Simulation summary

At the SevenNet-l3i5 (machine-learned potential) level, tetragonal LaTeSe2O (P4/nmm) shows a formation energy per atom of -1.58 eV per atom.
At the DFT-PBEsol level, tetragonal Ti2PtNiCu2Al2 (P-4m2) shows an intrinsic resistivity at 300 K of 64.7 uOhm cm.
According to hybrid DFT (HSE06), rhombohedral ordered Cd0.4Mg0.6S0.4Te0.6 (R3m) (biaxial ε∥ = +1%, (0001) plane) has a unit-cell parameter a of 4.424 Å, a c lattice constant of 53.77 Å, a density of 4.069 g/cm³, a mean nearest-neighbour distance of 2.662 Å, a shortest Te nearest-neighbour distance of 2.753 Å and a maximum first-shell bond length around tellurium of 2.798 Å.
According to DFT (r2SCAN), rhombohedral CoPtF6 (R-3) (biaxial ε∥ = +0.8%, (10-10) plane) has a volume per atom of 12.4 Å^3/atom. Experimentally, unstrained CoPtF6 (R-3) has a volume of 12.46 Å³/atom (diffraction).
According to r2SCAN+D3(BJ), BiSbTe2I2 (Pm) has a highest zone-center phonon frequency of the computed cell of 169.3 cm⁻¹ and an alloy formation enthalpy from the P3m1 parent compounds BiTeI and SbTeI of -0.646 meV atom⁻¹.
At the DFT-PBEsol level, tetragonal TaMo7 (P4/mmm) (remark: without LO-TO splitting) shows a highest phonon wavenumber at q = 0 (without LO–TO splitting) of 266 cm⁻¹.
According to DFT (LDA), Cd6SSeTe4 (P3m1) (remark: doubtful: it includes the strain energy of another functional's geometry) has a formation energy per atom of -0.41 eV per atom.
According to PET-OMat-S (machine-learned potential), cubic MgScIrSn (F-43m) (remark: without LO-TO splitting) has a highest phonon wavenumber at q = 0 (without LO–TO splitting) of 289 cm⁻¹.